Calculated properties

formula; symmetry; case; theory; remark; result; measured
BaBi2Mo4O16; C2/c; -; r2SCAN; -; "rms displacement along one axis at 0 K (Ba) 0.042 Å; rms displacement along one axis at 0 K (Bi) 0.035 Å; rms displacement along one axis at 0 K (Mo) 0.037 Å; rms displacement along one axis at 0 K (O) 0.064 Å"; -
Mg2B25; P-4n2; -; r2SCAN; -; "nearest neighbours (B–B) 1.68 Å; nearest neighbours (Mg–B) 2.13 Å"; -
AgCuCr4Se8; F-43m; at 300 K; r2SCAN; "metallic, and in good metals electrons carry most of the heat; the lattice part leaves out scattering by electrons, so may be too high"; "lattice thermal conductivity 5.4 W/(m K); isotopically pure lattice thermal conductivity 5.5 W/(m K); lattice thermal conductivity in 100 nm grains 2.9 W/(m K); lattice thermal diffusivity 2.9 mm²/s; isochoric heat capacity 1.88 MJ/(m³ K); heat capacity weighted anharmonic linewidth percent of frequency 0.85"; -
PrMn2Si2; I4/mmm; -; r2SCAN; -; "highest phonon frequency 358 cm-1; mean phonon frequency 207 cm-1; Debye temperature of the mean phonon frequency 397 K; widest phonon gap 52 cm-1; zero point energy 38.5 meV/atom; isochoric specific heat at 298 K 0.370 J/(g K)"; -
BaMg2Al2N4; Cm; -; r2SCAN; -; static permittivity 14.6; -
NaY(SO4)2; P21/m; -; r2SCAN; -; "rms displacement at 298 K (S, a) 0.086 Å; rms displacement at 298 K (S, b) 0.087 Å; rms displacement at 298 K (S, c) 0.088 Å; rms displacement at 298 K (O, a) 0.114 Å; rms displacement at 298 K (O, b) 0.119 Å; rms displacement at 298 K (O, c) 0.115 Å"; -
ordered BaHf0.25Ti0.75O3; I4mm; Ti 2p3/2 core level; HSE06; -; binding energy from the valence band top 455.55 eV; -
Sr4OF6; P42/nmc; -; r2SCAN; -; isochoric specific heat at 298 K 0.515 J/(g K); -
KEuPS4; Pnma; -; r²SCAN+rVV10; -; volume 25.1 Å³ per atom; volume 25.82 Å³/atom (168 K, diffraction)
Ba3Hf2O7; I4/mmm; -; r2SCAN; -; "rms displacement along one axis at 298 K (Ba) 0.082 Å; rms displacement along one axis at 298 K (Hf) 0.056 Å; rms displacement along one axis at 298 K (O) 0.096 Å"; -
alpha-HoSF; -; p-type conduction; r²SCAN + SOC; -; "Seebeck coefficient at 900 K (doping 1e+18 per cm³) 697 μV/K; Seebeck coefficient at 900 K (doping 1e+19 per cm³) 499 μV/K; Seebeck coefficient at 900 K (doping 1e+20 per cm³) 308 μV/K; Seebeck coefficient at 900 K (doping 1e+21 per cm³) 156 μV/K"; -
BeAl2O4; Pnma; -; r2SCAN; -; "mean phonon frequency (Be) 709 cm-1; mean phonon frequency (Al) 433 cm-1; mean phonon frequency (O) 551 cm-1"; -